Computed values

Compound; Space group; Theory; Volume per atom [Å³ per atom]; expt.
La11AgAl6B60; P4/mmm; r2SCAN meta-GGA; 11.2; -
Sr2CuO2(O2); P-1; r2SCAN+U+rVV10; 14.2; -
Er2NiRhSb2; P-4m2; r2SCAN+rVV10; 21.4; -
Hf3Si3As2Te; C2/m; r2SCAN meta-GGA; 18.6; -
Bi5Ti2Ta15Nb2O54; P1; r2SCANh; 12.5; -
TlCa7W8O32; P-4; r2SCAN+U+rVV10; 12.9; -
LiHg30CmSe8S24; Cm; r2SCAN+rVV10; 26.3; -
Sc4TaN5; Immm; r2SCAN+rVV10; 11.0; -
RhCu7Al6; P3m1; r2SCAN meta-GGA; 13.3; -
In3Se; R-3m; r2SCAN+rVV10; 26.1; -
Ti2TaO2N; P-6m2; r2SCAN meta-GGA; 10.6; -
As2S3 (arsenic trisulfide); Pmn2_1; r2SCAN+rVV10; 26.3; As2S3 (P21/c): volume = 23.38 Å³/atom (diffraction)
AsSe2; C2; r2SCAN+rVV10; 26.5; -
Ca15BeO16; F-43m; r2SCAN0; 12.5; -
triclinic CaGe2O5; -; HSE06 hybrid DFT; 11.4; volume = 11.35 Å³/atom (diffraction)
PbO2 (lead dioxide); P-3m1; r2SCAN meta-GGA; 15.2; PbO2 (P42/mnm): volume = 13.88 Å³/atom (diffraction)
Pt2Hf5N4; R-3m; r2SCAN meta-GGA; 13.4; -
YAu3; Cmcm; r2SCAN meta-GGA; 20.7; -
Sr21Zn41Si3P40; P3; LAK; 21.3; -
OsSi22O44(PO4); C2; r2SCAN meta-GGA; 13.2; -
CoTe (cobalt(II) telluride); P4/nmm; DFT-LDA; 19.5; -
LiBaYS3; Cmcm; r2SCAN meta-GGA; 23.7; -
ScZr2SnN2; P6_3/mmc; r2SCAN meta-GGA; 15.2; -
LaPaB4C2; R-3m; r2SCAN meta-GGA; 12.1; -